First-principles data

At the HSE06 level, Y2C (R-3m, no. 166) shows a c13 of 25.05 GPa, a c33 of 117.6 GPa, a c44 of 18.65 GPa, a Poisson's ratio (Hill) of 0.274, a polycrystalline P-wave velocity of 5.092 km s⁻¹ and a polycrystalline transverse sound velocity of 2.842 km s⁻¹. According to SG4, Cd4HgZnTe6 (P3m1, no. 156) has a c13 of 28.55 GPa, a c33 of 73.83 GPa, a c44 of 11.63 GPa, a Poisson's ratio (Hill) of 0.351, a polycrystalline P-wave velocity of 3.126 km s⁻¹ and a polycrystalline transverse sound velocity of 1.497 km s⁻¹. According to r²SCAN, Ag2FeCuSb2O8 (P-4) has a c13 of 43.22 GPa, a c33 of 38.90 GPa, a c44 of 10.27 GPa, a maximum site-projected spin moment of 3.606 μ_B, a Poisson's ratio (Hill) of 0.379 and a polycrystalline P-wave velocity of 3.686 km s⁻¹. At the r²SCAN level, HfCdGa2 (P4/mmm, no. 123) shows a c13 of 69.61 GPa, a c33 of 190.5 GPa, a c44 of 43.89 GPa, a Poisson's ratio (Hill) of 0.294, a polycrystalline P-wave velocity of 4.178 km s⁻¹ and a polycrystalline transverse sound velocity of 2.256 km s⁻¹. At the r²SCAN level, PtPdZnGa (P4mm, no. 99) (keeping the PtPdAgGa lattice) shows a c13 of 105.2 GPa, a c33 of 147.7 GPa, a c44 of 39.62 GPa, a Poisson's ratio (Hill) of 0.366, a polycrystalline P-wave velocity of 3.783 km s⁻¹ and a polycrystalline transverse sound velocity of 1.741 km s⁻¹. At the r²SCAN level, NiAgIr6 (P4/mmm, no. 123) (keeping the PtAgIr6 lattice) shows a c13 of 194.9 GPa, a c33 of 381.0 GPa, a c44 of 133.5 GPa, a maximum site-projected spin moment of 1.068 μ_B, a Poisson's ratio (Hill) of 0.302 and a polycrystalline P-wave velocity of 4.680 km s⁻¹. At the r²SCAN level, epsilon-Fe shows a c13 of 165.1 GPa, a c33 of 659.0 GPa, a c44 of 181.1 GPa, a Poisson's ratio (Hill) of 0.244, a polycrystalline P-wave velocity of 7.888 km s⁻¹ and a polycrystalline transverse sound velocity of 4.591 km s⁻¹. Measurements on Fe (Im-3m) find a Poisson's ratio of 0.293 (293 K) and a longitudinal speed of sound of 5950 m/s, or 5.95 km/s (298 K, electrolytic iron). Measurements on Fe (phase not stated) find a transverse speed of sound of 3240 m/s (polycrystal, 293 K, isotropic, unbounded solid). According to vdW-DF-cx, SnS (P-6m2, no. 187) has a c13 of 44.16 GPa, a c33 of 152.2 GPa, a c44 of 23.09 GPa, a Poisson's ratio (Hill) of 0.355, a polycrystalline P-wave velocity of 3.788 km s⁻¹ and a polycrystalline transverse sound velocity of 1.798 km s⁻¹. In the lab, SnS (Pnma) shows a Poisson's ratio of 0.251 (polycrystal, 97% dense, ultrasonic longitudinal and transverse speeds), a longitudinal speed of sound of 3715 m/s (ultrasonic pulse echo) and a transverse speed of sound of 1701 m/s (ultrasonic pulse echo). According to PBEsol, FeCo2Ga3 (P4/mmm, no. 123) has a c13 of 153.9 GPa, a c33 of 293.9 GPa, a c44 of 126.9 GPa, a maximum site-projected spin moment of 0.227 μ_B, a Poisson's ratio (Hill) of 0.292 and a polycrystalline P-wave velocity of 5.992 km s⁻¹. At the LDA level, Fe2PdB2 (P4/mbm, no. 127) shows a c13 of 221.2 GPa, a c33 of 332.6 GPa, a c44 of 160.8 GPa, a maximum site-projected spin moment of 1.496 μ_B, a magnetocrystalline anisotropy energy (MAE, easy axis positive) of -0.158 meV atom⁻¹ and a MAE per unit volume (positive for easy-axis anisotropy) of -2.804 MJ/m³. According to r²SCAN, CaLa2SiO6 (R-3, no. 148) has a c13 of 104.3 GPa, a c33 of 267.7 GPa, a c44 of 57.49 GPa, a Poisson's ratio (Hill) of 0.325, a polycrystalline P-wave velocity of 6.391 km s⁻¹ and a polycrystalline transverse sound velocity of 3.256 km s⁻¹. According to r²SCAN, CaCu2In (R-3m) has a c13 of 18.24 GPa, a c33 of 55.82 GPa, a c44 of 16.98 GPa, a Poisson's ratio (Hill) of 0.279, a polycrystalline P-wave velocity of 3.972 km s⁻¹ and a polycrystalline transverse sound velocity of 2.201 km s⁻¹. At the r²SCAN level, TaPd2Au (I4/mmm, no. 139) (keeping the TaPd2Cu lattice) shows a c13 of 277.5 GPa, a c33 of 445.9 GPa, a c44 of 156.9 GPa, a Poisson's ratio (Hill) of 0.349, a polycrystalline P-wave velocity of 5.333 km s⁻¹ and a polycrystalline transverse sound velocity of 2.567 km s⁻¹. According to r²SCAN, NiAs-type PtBi has a c13 of 85.01 GPa, a c33 of 219.2 GPa, a c44 of 32.67 GPa, a Poisson's ratio (Hill) of 0.372, a polycrystalline P-wave velocity of 3.347 km s⁻¹ and a polycrystalline transverse sound velocity of 1.512 km s⁻¹. At the r²SCAN level, MgMoN2 (R-3m, no. 166) shows a c13 of 149.8 GPa, a c33 of 444.7 GPa, a c44 of 144.1 GPa, a Poisson's ratio (Hill) of 0.241, a polycrystalline P-wave velocity of 8.477 km s⁻¹ and a polycrystalline transverse sound velocity of 4.954 km s⁻¹. At the PBEsol level, IrSi (P63/mmc) shows a c13 of 156.4 GPa, a c33 of 526.2 GPa, a c44 of 136.3 GPa, a Poisson's ratio (Hill) of 0.347, a polycrystalline P-wave velocity of 5.261 km s⁻¹ and a polycrystalline transverse sound velocity of 2.545 km s⁻¹. According to HSE06, Fe6GaIn (P4/mmm) (remark: doubtful: it relaxed to a cell whose proportions differ from the given one's by over 8%) has a c13 of 108.8 GPa, a c33 of 145.1 GPa, a c44 of 92.06 GPa, a maximum site-projected spin moment of 3.182 μ_B and a Poisson's ratio (Hill) of 0.313. At the SG4 level, Ag3AuS2 (R32) shows a c13 of 37.89 GPa, a c33 of 65.51 GPa, a c44 of 0.69 GPa and a Poisson's ratio (Hill) of 0.462. At the r²SCAN level, Mo2RhCo (P4/mmm) shows a c13 of 189.7 GPa, a c33 of 462.8 GPa, a c44 of 180.7 GPa, a Poisson's ratio (Hill) of 0.285, a polycrystalline P-wave velocity of 6.607 km s⁻¹ and a polycrystalline transverse sound velocity of 3.621 km s⁻¹. At the r²SCAN level, Ba2Fe2OSe2Cl2 (I4/mmm, no. 139) shows a c13 of 32.54 GPa, a c33 of 82.21 GPa, a c44 of 29.22 GPa, a maximum site-projected spin moment of 3.525 μ_B and a Poisson's ratio (Hill) of 0.340. According to r²SCAN, KZrS2 (R-3m, no. 166) has a c13 of 35.78 GPa, a c33 of 107.2 GPa, a c44 of 41.34 GPa, a Poisson's ratio (Hill) of 0.239, a polycrystalline P-wave velocity of 5.608 km s⁻¹ and a polycrystalline transverse sound velocity of 3.283 km s⁻¹. At the PBEsol level, V2Fe2PtNi3 (I4mm, no. 107) shows a c13 of 170.1 GPa, a c33 of 356.4 GPa, a c44 of 144.9 GPa, a maximum site-projected spin moment of 2.531 μ_B, a Poisson's ratio (Hill) of 0.298 and a polycrystalline P-wave velocity of 5.914 km s⁻¹. According to PBEsol, ScYAsSb (R3m, no. 160) has a c13 of 58.82 GPa, a c33 of 118.5 GPa, a c44 of 63.39 GPa, a Poisson's ratio (Hill) of 0.262, a polycrystalline P-wave velocity of 4.873 km s⁻¹ and a polycrystalline transverse sound velocity of 2.768 km s⁻¹. At the LDA level, PbAs2S4 (R-3m) shows a c13 of 35.54 GPa, a c33 of 65.73 GPa, a c44 of 49.29 GPa and a Poisson's ratio (Hill) of 0.222. At the r²SCAN level, MgScHf (I4mm, no. 107) shows a c13 of 50.86 GPa, a c33 of 85.07 GPa, a c44 of 68.32 GPa, a Poisson's ratio (Hill) of 0.226, a polycrystalline P-wave velocity of 4.558 km s⁻¹ and a polycrystalline transverse sound velocity of 2.712 km s⁻¹. At the PBEsol level, K2GeBr4 (I4/mmm, no. 139) shows a c13 of 8.99 GPa, a c33 of 36.17 GPa, a c44 of 4.42 GPa, a Poisson's ratio (Hill) of 0.319, a polycrystalline P-wave velocity of 3.030 km s⁻¹ and a polycrystalline transverse sound velocity of 1.562 km s⁻¹. At the PBEsol level, Lu2TeS (R-3m) shows a c13 of 64.41 GPa, a c33 of 143.0 GPa, a c44 of 66.15 GPa, a Poisson's ratio (Hill) of 0.309, a polycrystalline P-wave velocity of 3.816 km s⁻¹ and a polycrystalline transverse sound velocity of 2.005 km s⁻¹. According to PBEsol, TiInF6 (R-3, no. 148) has a c13 of 21.12 GPa, a c33 of 69.74 GPa, a c44 of 36.56 GPa, a maximum site-projected spin moment of 0.682 μ_B, a Poisson's ratio (Hill) of 0.098 and a polycrystalline P-wave velocity of 3.529 km s⁻¹. According to r²SCAN, TiIrGe (P-6m2, no. 187) has a c13 of 82.76 GPa, a c33 of 350.2 GPa, a c44 of 62.59 GPa, a Poisson's ratio (Hill) of 0.328, a polycrystalline P-wave velocity of 5.242 km s⁻¹ and a polycrystalline transverse sound velocity of 2.654 km s⁻¹. According to rev-vdW-DF2, GeI2 (P63mc) has a c13 of 8.57 GPa, a c33 of 23.65 GPa, a c44 of 6.72 GPa and a Poisson's ratio (Hill) of 0.263. At the HSE06 level, Yb2O2Te (P-3m1) (at 3 GPa) shows a c13 of 79.48 GPa, a c33 of 239.6 GPa, a c44 of 85.66 GPa, a Poisson's ratio (Hill) of 0.259, a polycrystalline P-wave velocity of 4.830 km s⁻¹ and a polycrystalline transverse sound velocity of 2.756 km s⁻¹. At the r²SCAN level, Mg2CdHgSe4 (I-42m, no. 121) shows a c13 of 44.21 GPa, a c33 of 59.97 GPa, a c44 of 23.39 GPa, a Poisson's ratio (Hill) of 0.357, a polycrystalline P-wave velocity of 3.756 km s⁻¹ and a polycrystalline transverse sound velocity of 1.773 km s⁻¹.